{"formula": "Er3Al5O12", "sg": "Ia-3d", "xc": "optB86b-vdW", "average volume per atom [Å³ per atom]": 10.8, "experimental value": "volume 10.72 Å³/atom (102 K, diffraction)"}
{"formula": "CuSiO3·H2O", "sg": "R-3", "xc": "rev-vdW-DF2", "average volume per atom [Å³ per atom]": 10.1, "experimental value": "volume 9.92 Å³/atom (diffraction)"}
{"formula": "rock-salt RbH", "sg": "Fm-3m", "xc": "rev-vdW-DF2", "average volume per atom [Å³ per atom]": 26.5, "experimental value": "volume 27.35 Å³/atom (298 K, diffraction)"}
{"formula": "Ga3CuK2Se6", "sg": "C2/c", "xc": "vdW-DF3-opt2", "average volume per atom [Å³ per atom]": 26.2, "experimental value": "volume 26.18 Å³/atom (293 K, diffraction)"}
{"formula": "orthorhombic OsB2", "xc": "r2SCAN+D4", "average volume per atom [Å³ per atom]": 9.1, "experimental value": "volume 9.18 Å³/atom (diffraction)"}
{"formula": "alpha-VIr", "sg": "Cmmm", "xc": "optB86b-vdW", "average volume per atom [Å³ per atom]": 13.6, "experimental value": "volume 13.67 Å³/atom (diffraction)"}
{"formula": "SrSn2Se4", "sg": "Fdd2", "xc": "LDA", "remark": "it relaxed far from the starting structure", "average volume per atom [Å³ per atom]": 27.7, "experimental value": "volume 28.99 Å³/atom (293 K, diffraction)"}
{"formula": "FeBr2", "sg": "P-3m1", "xc": "HSE06+D3", "remark": "D3 may have made this false", "average volume per atom [Å³ per atom]": 24.5, "experimental value": "volume 25.63 Å³/atom (293 K, diffraction)"}
{"formula": "GaN", "xc": "optB88-vdW", "average volume per atom [Å³ per atom]": 11.7, "experimental value": "volume 11.52 Å³/atom (diffraction)"}
{"formula": "B1 LaSe", "xc": "revPBE", "average volume per atom [Å³ per atom]": 29.0, "experimental value": "volume 27.65 Å³/atom (diffraction)"}
{"formula": "tetragonal AuCsCl3 perovskite", "sg": "I4/mmm", "xc": "vdW-DF-cx", "average volume per atom [Å³ per atom]": 29.2, "experimental value": "volume 30.49 Å³/atom (diffraction)"}
{"formula": "LiCa3OsO6", "sg": "R-3c", "xc": "RPBE", "average volume per atom [Å³ per atom]": 12.9, "experimental value": "volume 12.17 Å³/atom (290 K, diffraction)"}
{"formula": "marcasite-type OsP2", "xc": "r2SCAN0", "average volume per atom [Å³ per atom]": 14.5, "experimental value": "volume 14.45 Å³/atom (120 K, diffraction)"}
{"formula": "SmS", "sg": "Fm-3m", "xc": "PET-OMat (a learned potential that was trained on PBE), at its own relaxed structure and not DFT's", "average volume per atom [Å³ per atom]": 22.7, "experimental value": "volume 23.15 Å³/atom (diffraction)"}
{"formula": "CdCs2Ge3S8", "sg": "P212121", "xc": "SCAN", "average volume per atom [Å³ per atom]": 29.4, "experimental value": "volume 28.32 Å³/atom (293 K, diffraction)"}
{"formula": "CsCdInTe3", "sg": "C2/c", "xc": "r2SCAN+D4", "average volume per atom [Å³ per atom]": 40.7, "experimental value": "volume 39.58 Å³/atom (293 K, diffraction)"}
{"formula": "Li", "sg": "Im-3m", "xc": "revPBE+D3", "average volume per atom [Å³ per atom]": 17.4, "experimental value": "volume 21.05 Å³/atom (20 K, diffraction)"}
{"formula": "orthorhombic LuFeO3", "sg": "Pnma", "xc": "vdW-DF2", "average volume per atom [Å³ per atom]": 11.8, "experimental value": "volume 10.94 Å³/atom (diffraction)"}
{"formula": "cubic SnMg2", "xc": "r2SCAN0", "average volume per atom [Å³ per atom]": 25.5, "experimental value": "volume 25.73 Å³/atom (diffraction)"}
{"formula": "orthorhombic MoO3", "xc": "MS2", "average volume per atom [Å³ per atom]": 13.6, "experimental value": "volume 12.69 Å³/atom (diffraction)"}
{"formula": "η-Ni2Ti4O", "xc": "r2SCAN", "average volume per atom [Å³ per atom]": 12.8, "experimental value": "volume 12.98 Å³/atom (diffraction)"}
{"formula": "Au3Tm", "sg": "Pmmn", "xc": "B3LYP", "average volume per atom [Å³ per atom]": 20.5, "experimental value": "volume 18.83 Å³/atom (diffraction)"}
{"formula": "NaI", "sg": "Fm-3m", "xc": "PBE", "average volume per atom [Å³ per atom]": 34.9, "experimental value": "volume 33.90 Å³/atom (diffraction)"}
{"formula": "α-Sb5O7I", "xc": "PBEsol", "remark": "it relaxed far from the starting structure", "average volume per atom [Å³ per atom]": 18.6, "experimental value": "volume 19.20 Å³/atom (diffraction)"}
{"formula": "Ag2GeS3", "sg": "Cmc21", "xc": "revPBE+D3", "average volume per atom [Å³ per atom]": 21.4, "experimental value": "volume 22.06 Å³/atom (diffraction)"}
{"formula": "P2Se5", "sg": "P21/c", "xc": "vdW-DF2", "average volume per atom [Å³ per atom]": 30.8, "experimental value": "volume 26.97 Å³/atom (295 K, diffraction)"}
{"formula": "chalcopyrite CdSiP2", "xc": "optB88-vdW", "average volume per atom [Å³ per atom]": 21.6}
{"formula": "brannerite-type V2MgO6", "xc": "BLYP", "remark": "it relaxed far from the starting structure", "average volume per atom [Å³ per atom]": 24.0, "experimental value": "volume 11.28 Å³/atom (diffraction)"}
{"formula": "ScPd", "sg": "Pm-3m", "xc": "AM05", "average volume per atom [Å³ per atom]": 17.4, "experimental value": "volume 17.69 Å³/atom (diffraction)"}
{"formula": "Cs2W3O12Te", "sg": "P63", "xc": "SCAN", "average volume per atom [Å³ per atom]": 16.1, "experimental value": "volume 16.03 Å³/atom (296 K, diffraction)"}
{"formula": "ZrGeTe4", "sg": "Cmc21", "xc": "MS2", "average volume per atom [Å³ per atom]": 29.7, "experimental value": "volume 29.04 Å³/atom (150 K, diffraction)"}
{"formula": "cubic Gd2O3", "xc": "r2SCAN0", "average volume per atom [Å³ per atom]": 15.7, "experimental value": "volume 15.80 Å³/atom (293 K, diffraction)"}